{"formula": "orthorhombic Li4CuNI2", "sg": "Immm", "xc": "MS0", "volume [Å³ per atom]": 19.6}
{"formula": "cubic Nb3Ru", "sg": "Fm-3m", "xc": "CHGNet 0.3.0 (machine-learned potential)", "volume [Å³ per atom]": 17.0}
{"formula": "trigonal SrAg2Te2", "sg": "P-3m1", "xc": "PET-OMat-S (machine-learned potential)", "remark": "without LO-TO splitting", "top optical phonon [cm⁻¹]": 124}
{"formula": "chalcopyrite-type CuPN2", "xc": "r2SCAN", "lattice constant a [Å]": 4.460, "lattice constant c [Å]": 7.671, "density [g/cm³]": 5.333, "mean distance to the nearest neighbour [Å]": 1.757, "measured": "a = 4.503, c = 7.616 Å (powder X-ray diffraction)"}
{"formula": "Hf2NbBi", "sg": "P4/mmm", "xc": "AM05", "lowest optical phonon at the zone centre (negative if imaginary) [cm⁻¹]": 94.17}
{"formula": "Zr4RhGe", "sg": "I422", "xc": "LDA", "density of states within about 0.2 eV of the Fermi level [states/eV per atom]": 0.926}
{"formula": "Zr5NbC2N4", "sg": "Amm2", "xc": "r2SCAN", "volume [Å³ per atom]": 13.3}
{"formula": "trigonal SnZr3STe7", "sg": "P3m1", "case": "-3.6% equibiaxial strain in (0001)", "xc": "M06-SX", "density of states within about 0.4 eV of the Fermi level [states/eV per atom]": 0.193}
{"formula": "hexagonal MoN", "sg": "P63/mmc", "case": "+0.5% uniaxial strain parallel to [0001]", "xc": "rev-vdW-DF2", "density of states within about 0.2 eV of the Fermi level [states/eV per atom]": 0.387, "energy relative to the unstrained cell [meV/atom]": 0.453, "uniaxial stress, positive in tension [GPa]": 3.228}
{"formula": "cubic CsK2Sb", "sg": "Fm-3m", "xc": "PBEsol", "shear modulus (Hill average) [GPa]": 9.23, "Young's modulus (Hill average) [GPa]": 22.76, "elastic constant C11 [GPa]": 22.37, "elastic constant C12 [GPa]": 10.09, "elastic constant C44 [GPa]": 12.14}
{"formula": "hexagonal Ag3In", "sg": "P63/mmc", "xc": "r2SCAN", "volume [Å³ per atom]": 18.3, "measured": "Ag3In (Pm-3m): volume 17.79 Å³/atom (diffraction)"}
{"formula": "monoclinic Na2CuGaF6", "sg": "C2/m", "xc": "PBEsol", "bulk modulus [GPa]": 35}
{"formula": "monoclinic AgIn2NiBiSb", "sg": "C2", "case": "under an applied pressure of 8 GPa", "xc": "GAM", "density of states within about 0.2 eV of the Fermi level [states/eV per atom]": 0.452}
{"formula": "orthorhombic Ga2TaNbO8", "sg": "Cmmm", "xc": "PBEsol", "transverse speed of sound in a polycrystal [km/s]": 3.803, "elastic Debye temperature [K]": 569.7}
{"formula": "Sr3AgPd2Zn3Ga3", "sg": "Cm", "xc": "PET-MAD-S 1.6 (machine-learned potential)", "bulk modulus [GPa]": 54}
{"formula": "monoclinic Nb4As3P", "sg": "C2", "xc": "PET-OMAD-S (machine-learned potential)", "transverse speed of sound in a polycrystal [km/s]": 3.196, "elastic Debye temperature [K]": 414.4}
{"formula": "Cu3Au-type PtCu3", "xc": "TPSS", "density of states within about 0.2 eV of the Fermi level [states/eV per atom]": 0.479, "mean Fermi velocity [10⁵ m/s]": 5.616}
{"formula": "SrCu", "sg": "R-3m", "case": "-3% uniaxial strain along [0001], other dimensions held", "xc": "r2SCAN+SOC", "calculated band gap [eV]": 0.00}
{"formula": "rhombohedral Pb3Zn2SeTe4", "sg": "R3m", "case": "in the Hg3Zn2SeTe4 lattice", "xc": "PBEsol", "lowest optical phonon at the zone centre (negative if imaginary) [cm⁻¹]": -32.39}
{"formula": "orthorhombic NbTi2C2N", "sg": "Amm2", "xc": "PET-OMat-S (machine-learned potential)", "remark": "without LO-TO splitting", "top optical phonon [cm⁻¹]": 577}
{"formula": "rhombohedral SiBr3", "sg": "R-3", "xc": "HSE06+D3", "lattice constant a [Å]": 6.793, "lattice constant c [Å]": 22.04, "density [g/cm³]": 3.030, "mean distance to the nearest neighbour [Å]": 2.198, "shortest distance from Br to its first shell of neighbours [Å]": 2.198, "longest distance from Br to its first shell of neighbours [Å]": 2.198}
{"formula": "D022 TaAl3", "sg": "I4/mmm", "case": "-0.5% equibiaxial strain in (100)", "xc": "PBEsol", "density of states within about 0.2 eV of the Fermi level [states/eV per atom]": 0.167, "mean Fermi velocity [10⁵ m/s]": 3.264, "energy relative to the unstrained cell [meV/atom]": 0.711, "mean in-plane stress, positive in tension [GPa]": -1.460}
{"formula": "tetragonal ZrZnGa2", "sg": "P4/mmm", "xc": "HSE06", "energy of formation [eV per atom]": -0.55}
{"formula": "Y2ZnAl", "sg": "Amm2", "xc": "HSE12", "calculated band gap [eV]": 0.00}